Computed values

| Crystal | Symmetry | Theory | Result | expt. |
|---|---|---|---|---|
| Fe3YBa2O8 | P4/mmm, tetragonal | r2SCAN+U | V/N 13.0 Å^3/atom | - |
| NaEuPO4 | C2/m | DFT (r2SCAN) | ΔEf -2.79 eV per atom | - |
| LuHS2 | P2_1/m, monoclinic | DFT (r2SCAN) | V/N 18.0 Å^3/atom | - |
| BaCdC2O6 | R-3, rhombohedral | DFT (r2SCAN) | ΔEf -1.95 eV per atom | - |
| NaInTe2 | R-3m | DFT-PBE | V/N 31.2 Å^3/atom | NaInTe2 (I4/mcm): volume = 31.53 Å³/atom (diffraction) |
| Mn3Na3Ge2Te8 | R-3m, rhombohedral | DFT (r2SCAN) | V/N 29.2 Å^3/atom | - |
| CdFe2O4 | R3m | r2SCAN+U | density ρ 5.77 g/cm³; decomposition energy (negative if stable) 75 meV atom⁻¹ | CdFe2O4 (spinel, Fd-3m): density = 5.76 g/cm³ (X-ray density) |
| Cr4FeLiSe8 | F-43m, cubic | DFT (r2SCAN) | net spin moment 0.50 Bohr magnetons per atom | - |
| TiRh3Te6 | P-31c, trigonal | r2SCAN, from the Fermi surface | average plasma frequency ωp 1.88 eV | - |
| VMnF6 | Imma, orthorhombic | r2SCAN+U | density ρ 2.55 g/cm³; DOS at the Fermi level 0.294 per eV per atom | - |
| PtUAs | Cc, monoclinic | DFT (r2SCAN) | largest atomic magnetic moment 2.48 μB; saturation magnetic polarisation Js 0.51 T; modulus of the electron spin polarization P(EF) 64 %; E(lowest non-FM order) − E(FM) 4 meV per magnetic atom | - |
| ThTeSe | P213 | hybrid DFT (HSE06) | calculated min. direct gap 2.42 eV | - |